Calculated properties

## orthorhombic GdAlO3
r2SCAN results
Gd spin moment: 6.86 μB
observed: ordered moment 6.1 μB (for Gd, below 0.83 of the Néel temperature, neutron diffraction)

## bütschliite K2Ca(CO3)2
RPBE results
single-crystal elastic constant C33: 28.8 GPa
single-crystal elastic constant C44: 8.9 GPa
single-crystal elastic constant C66: 32.2 GPa

## Ag2In2GeSe6 (space group Cc, no. 9)
revTPSS results
lattice parameter a: 12.714 Å
unit cell dimension b: 7.608 Å
c-axis length: 12.677 Å
β: 109.84 deg
observed: a = 12.692, b = 7.492, c = 12.644 Å (on the paper's own axes)

## Bi4Ge3O12 (space group I-43d, no. 220)
SCAN results
formation energy from the elements: -1.5 eV/atom

## SrMg3SiN4 (space group I4_1/a, no. 88)
revPBE+D3 results
formation energy from the elements: -1.1 eV/atom

## monoclinic CrS
MS2 results
lattice parameter a: 3.852 Å
unit cell dimension b: 5.867 Å
c-axis length: 6.005 Å
β: 101.58 deg

## AuTeI (space group P21/c)
B3LYP results
remark: it relaxed far from the starting structure
atomic volume: 62 Å³ per atom
observed: volume 32.36 Å³/atom (diffraction)

## ZrSiO4 (space group I4_1/amd, no. 141), using the r²SCAN-relaxed structure
B3LYP results
theoretical E_g: 6.7 eV
observed: band gap 6.5 eV (body-centred tetragonal, approximate experimental value)

## double perovskite La2MgTiO6
RPBE results
remark: of the electrons alone, at long wavelengths
refr. index: 2.27
birefringence: 0.0380

## Ba (space group Im-3m)
vdW-DF-cx results
lattice parameter a: 4.871 Å
observed: a = 5.019 Å (bcc, 293 K)

## chalcopyrite AgGaTe2
BEEF-vdW results
atomic volume: 33 Å³ per atom
observed: volume 29.51 Å³/atom (diffraction)

## cubic CsPbCl3 (space group Pm-3m)
MS2 results
lattice parameter a: 5.659 Å
observed: a = 5.605 Å (cubic)

## cesium manganese bromide (CsMnBr3) (space group P6_3/mmc, no. 194)
LDA results
Mn spin moment: 4.17 μB
observed: ordered moment 3.3 μB (for Mn, extrapolated to 0 K, by neutron scattering)

## szomolnokite (FeSO4·H2O) (space group C2/c)
r2SCAN results
atomization energy per atom: 4.27 eV/atom

## matlockite-type BaClF (space group P4/nmm)
PBE+D3 results
formation energy from the elements: -3.4 eV/atom

## EuZnGeS4 (space group Fddd, no. 70)
B3LYP results
formation energy from the elements: -1.1 eV/atom

## CaTaO2N (space group Pmc21)
r2SCAN results
lattice parameter a: 7.787 Å
unit cell dimension b: 5.560 Å
c-axis length: 5.669 Å

## NaVSi2O6 pyroxene
r²SCAN+rVV10 results
single-crystal elastic constant C33: 290 GPa
single-crystal elastic constant C44: 68.6 GPa
single-crystal elastic constant C66: 102 GPa

## hcp Tc
AM05 results
shear modulus of a randomly oriented polycrystal: 151 GPa
isotropic modulus of elasticity E: 394 GPa
isotropic Poisson ratio ν: 0.300
single-crystal elastic constant C11: 536 GPa
single-crystal elastic constant C12: 252 GPa
single-crystal elastic constant C13: 196 GPa
observed: shear modulus 124 GPa (hcp, polycrystal, 78 K), Young's modulus 318 GPa (hcp, polycrystal, 298 K), Poisson's ratio 0.31 (hcp)

## Heusler Pd2HfGa
HSE06 results
atomic volume: 16 Å³ per atom

## yttrium chloride (YCl3) (space group C2/m, no. 12)
rVV10 results
formation energy from the elements: -2.5 eV/atom
observed: formation enthalpy -935.9 kJ/mol (298 K)

## sodium telluride (Na2Te) (space group Fm-3m, no. 225)
PBE results
theoretical direct gap E_g^dir: 2.02 eV

## alpha-NiS (space group P63/mmc)
r²SCAN+D4 results
shear modulus of a randomly oriented polycrystal: 52.7 GPa
isotropic modulus of elasticity E: 138 GPa
isotropic Poisson ratio ν: 0.306
single-crystal elastic constant C11: 199 GPa
single-crystal elastic constant C12: 82.9 GPa
single-crystal elastic constant C13: 77.8 GPa

## ScAlO3 perovskite (space group Pnma, no. 62)
MS2 results
lattice parameter a: 5.221 Å
unit cell dimension b: 7.201 Å
c-axis length: 4.927 Å
observed: a = 5.232, b = 7.205, c = 4.937 Å (283 K, diffraction, on the paper's own axes)